EAM (force field) run on ordered W₀.₂₅Mo₀.₇₅ in Cmmm finished: lowest zone-center optical phonon frequency (negative if imaginary) = 100.2 cm⁻¹
PBE run on Pd2Ni2SiGe3 in Pm, +3.6% biaxial strain in the (001) plane finished: unit cell dimension a = 5.849 Å, b = 3.595 Å, lattice parameter c = 5.796 Å, crystallographic density D_x = 7.851 g/cm3, average distance from each atom to its closest neighbor = 2.407 Å, minimum first-shell coordination distance d_min of Ge = 2.373 Å
r2SCAN+D3(BJ) run on ordered InSe₀.₂₅S₀.₇₅ in P-3m1, +2% biaxial strain in the (0001) plane, other dimensions held finished: m_h* (harmonic average over directions) = 0.289 m₀, strain-induced change in total energy = 6.673 meV atom⁻¹, average in-plane normal stress (+ tensile, − compressive) = 1.937 GPa
PBEsol run on AlBN2 in P3m1, +2% biaxial strain in the (0001) plane, other dimensions held finished: static dielectric constant = 11.4
PBEsol run on CaPtGa in Pnma, -1% uniaxial strain along [100] finished: atomic volume = 19.3 Å³/atom [experiment: unstrained CaPtGa (Pnma): volume 20.14 Å³/atom (diffraction)]
PBEsol run on ordered Sc₀.₅In₀.₅N in P2/m finished: heat of formation = -0.94 eV atom⁻¹
PBEsol run on ordered Hf₀.₂₅Zr₀.₇₅Se₂ in Pm finished: crystallographic density D_x = 6.655 g/cm3, average distance from each atom to its closest neighbor = 2.683 Å, unit cell dimension a = 6.851 Å, b = 3.861 Å, lattice parameter c = 10.23 Å, lattice parameter β (conventional cell) = 90.02 °
LDA run on Cs₂LiIrC₆N₆ in Fm-3m, +1.2% biaxial strain in the (001) plane finished: effective mass of electrons = 1.46 m₀
PBE run on FeCoNi2Si8 in P4mm finished: heat of formation = -0.40 eV atom⁻¹
SCAN run on NbGe2Sb in R3m finished: D(E) averaged from about 0.2 eV below to about 0.2 eV above E_F = 0.530 states/eV per atom, Fermi velocity averaged over the Fermi surface = 3.854 10⁵ m/s
MACE-MPA-0 (machine-learned potential) run on Cd5SeTe4 in I4/mmm finished: atomic volume = 28.0 Å³/atom
HSE06@PBE run on In3GaS4, sheet, on the lattice of In3GaSe4 (remark: doubtful) finished: CBM depth below vacuum = 4.65 eV
PBEsol run on HfMoO₅ in Pmn2₁, at 2 GPa finished: atomic volume = 13.9 Å³/atom
PW91 run on TaNiAl₂ in I-4m2 finished: D(E) averaged from about 0.2 eV below to about 0.2 eV above E_F = 0.753 states/eV per atom, Fermi velocity averaged over the Fermi surface = 3.186 10⁵ m/s
r2SCAN+rVV10 run on InGa2PBi2 in I-4m2 finished: D(E) averaged from about 0.2 eV below to about 0.2 eV above E_F = 0.088 states/eV per atom
PBE run on Ge₃Si₁₁ in Imm2, -1.5% uniaxial strain along [100] finished: m_h* (harmonic average over directions) = 0.196 m₀
PBEsol run on SnSb2Te4 in I-4m2, -2% uniaxial strain along [001] finished: average transverse strain = 0.082 %
SevenNet-l3i5+D3(BJ) (machine-learned potential) run on LiBSiO₄ in I-4 finished: heat of formation = -2.63 eV atom⁻¹
PBEsol run on Au₂PdSn₃ in P-3m1 finished: lowest zone-center optical phonon frequency (negative if imaginary) = 33.03 cm⁻¹
PBEsol run on Mg₆As₂BiSb in C2 finished: theoretical band gap = 0.51 eV
LDA run on MgSiO₃ in C2/m, -1.5% biaxial strain in the (100) plane finished: theoretical band gap = 4.89 eV [experiment: unstrained MgSiO3 (enstatite, Pbca): band gap 8.8 eV (300 K, normal-incidence specular reflectance)]
r2SCAN run on Ga₂B₃N₄As in Imm2 finished: atomic volume = 9.5 Å³/atom
SevenNet-l3i5 (machine-learned potential) run on CoNbO2S2 in Pm, at 8 GPa finished: atomic volume = 13.7 Å³/atom
r2SCAN+D3(BJ)-ATM run on Te-I finished: atomic volume = 34.7 Å³/atom [experiment: volume 34.00 Å³/atom (diffraction)]